{"compound": "LiOsSi", "space_group": "Pnma", "method": "DFT (r2SCAN)", "average volume per atom [Å3/atom]": 13.6}
{"compound": "cubic Cl6 K1 Ta1", "space_group": "#216", "method": "DFT (r2SCAN)", "average volume per atom [Å3/atom]": 30.8}
{"compound": "monoclinic Hg1 Sr1 Te2", "space_group": "#12", "method": "r2SCAN+rVV10", "average volume per atom [Å3/atom]": 36.2}
{"compound": "tetragonal Ag1 Cu1 F6 Rb2", "space_group": "#139", "method": "DFT (r2SCAN)", "average volume per atom [Å3/atom]": 15.2}
{"compound": "Hg3AsSe4Cl", "space_group": "P63mc", "method": "rev-vdW-DF2", "average volume per atom [Å3/atom]": 27.2}
{"compound": "scheelite-type NaIO4", "space_group": "I41/a", "method": "DFT (PBE)", "average volume per atom [Å3/atom]": 15.1, "observed": "volume = 14.18 Å³/atom (diffraction)"}
{"compound": "rhombohedral Au2 Sb1 Sn3", "space_group": "#148", "method": "DFT (r2SCAN)", "average volume per atom [Å3/atom]": 25.1}
{"compound": "monoclinic Mn1 O3 V1", "space_group": "#9", "method": "DFT (r2SCAN)", "average volume per atom [Å3/atom]": 10.1}
{"compound": "cubic In1 Ru2 Zr1", "space_group": "#225", "method": "DFT (r2SCAN)", "average volume per atom [Å3/atom]": 16.8}
{"compound": "hexagonal I3 Rb1 V1", "space_group": "#194", "method": "r2SCAN+rVV10", "average volume per atom [Å3/atom]": 36.9, "observed": "I3 Rb1 V1 (P63cm): volume = 37.76 Å³/atom (diffraction)"}
{"compound": "rhombohedral P3 S1 U3", "space_group": "#161", "method": "DFT (PBE)", "average volume per atom [Å3/atom]": 19.7}
{"compound": "cubic InN", "method": "DFT (r2SCAN)", "average volume per atom [Å3/atom]": 15.6, "observed": "InN (P63mc): volume = 15.39 Å³/atom (diffraction)"}
{"compound": "rhombohedral Ca1 Mo1 N2", "space_group": "#160", "method": "DFT (r2SCAN)", "average volume per atom [Å3/atom]": 11.3}
{"compound": "tetragonal Br2 Rb1", "space_group": "#139", "method": "r2SCAN+rVV10", "average volume per atom [Å3/atom]": 38.1}
{"compound": "cubic Pt1 Si1 Sr1", "space_group": "#198", "method": "DFT (r2SCAN)", "average volume per atom [Å3/atom]": 23.0}
{"compound": "LaFe4Al3O12", "space_group": "P1", "method": "r2SCAN+U", "average volume per atom [Å3/atom]": 9.8}
{"compound": "trigonal Cl6 Co2 Tl1", "space_group": "#162", "method": "r2SCAN+U", "average volume per atom [Å3/atom]": 23.8}
{"compound": "tetragonal Ba3 Cl2 Ga2 O5", "space_group": "#139", "method": "r2SCAN+rVV10", "average volume per atom [Å3/atom]": 16.8}
{"compound": "orthorhombic Al1 As1 Th2", "space_group": "#63", "method": "DFT (r2SCAN)", "average volume per atom [Å3/atom]": 27.4}
{"compound": "orthorhombic Ac1 Ge1 Mn1", "space_group": "#62", "method": "DFT (r2SCAN)", "average volume per atom [Å3/atom]": 25.5}
{"compound": "hexagonal As3 La1 Mn3 Na3 O15", "space_group": "#176", "method": "r2SCAN+U", "average volume per atom [Å3/atom]": 13.2, "observed": "volume = 13.03 Å³/atom (293 K, diffraction)"}
{"compound": "Pt2CuAl", "space_group": "P4/mmm", "method": "DFT (r2SCAN)", "average volume per atom [Å3/atom]": 13.8}
{"compound": "tetragonal Co1 Ga8 Sc2", "space_group": "#123", "method": "DFT (r2SCAN)", "average volume per atom [Å3/atom]": 16.1}
{"compound": "tetragonal Mn3 Rb2 Te4", "space_group": "#132", "method": "r2SCAN+rVV10", "average volume per atom [Å3/atom]": 32.6}